{"formula": "AlLaS6Sb2", "sg": "R3m", "xc": "LDA", "volume [Å^3/atom]": 22.7}
{"formula": "CuGaLa", "sg": "C2/m", "xc": "r²SCAN+rVV10", "volume [Å^3/atom]": 21.1}
{"formula": "Nb3Sb", "sg": "Pm-3n", "case": "at 2 GPa", "xc": "r²SCAN", "volume [Å^3/atom]": 18.2, "expt.": "Nb3Sb (Pm-3n) at ambient pressure: volume 18.24 Å³/atom (diffraction)"}
{"formula": "GeLa2Ni3", "sg": "P-6m2", "case": "biaxial ε_∥ = -0.5%, (0001) plane", "xc": "MS0", "volume [Å^3/atom]": 19.5}
{"formula": "GeSb2Te4", "sg": "R3m", "xc": "r²SCAN+rVV10", "volume [Å^3/atom]": 31.5}
{"formula": "Al5PtZn", "sg": "P4/mmm", "xc": "PBEsol", "volume [Å^3/atom]": 16.6}
{"formula": "PtWZr6", "sg": "I4/mmm", "case": "at 1.5 GPa", "xc": "optPBE-vdW", "volume [Å^3/atom]": 20.7}
{"formula": "AlBN2", "sg": "R3m", "case": "at 6 GPa", "xc": "AM05", "volume [Å^3/atom]": 8.0}
{"formula": "Co2GeTi", "sg": "Fm-3m", "xc": "MACE-MPA-0 (machine-learned potential)", "volume [Å^3/atom]": 12.2}
{"formula": "GeIn2O6Zn", "sg": "R3", "xc": "r²SCAN+D3(BJ)", "volume [Å^3/atom]": 11.1}
{"formula": "BaLi4P2", "sg": "R-3m", "xc": "r²SCAN", "volume [Å^3/atom]": 19.1}
{"formula": "PtTe2", "sg": "P-3m1", "xc": "rev-vdW-DF2", "volume [Å^3/atom]": 26.3, "expt.": "volume 24.43 Å³/atom (diffraction)"}
{"formula": "Ag2O", "sg": "Fm-3m", "xc": "PBEsol0", "volume [Å^3/atom]": 15.0, "expt.": "Ag2O (Pn-3m): volume 17.98 Å³/atom (diffraction)"}
{"formula": "zinc blende MgSe", "sg": "F-43m", "case": "biaxial ε_∥ = +2.4%, (001) plane", "xc": "LDA", "volume [Å^3/atom]": 25.6}
{"formula": "MgZrRu4", "sg": "F-43m", "xc": "MS0", "volume [Å^3/atom]": 15.9}
{"formula": "CHfInSc2", "sg": "P4/mmm", "case": "uniaxially strained by +1.5% along [110]", "xc": "MACE-MPA-0 (machine-learned potential)", "volume [Å^3/atom]": 18.7}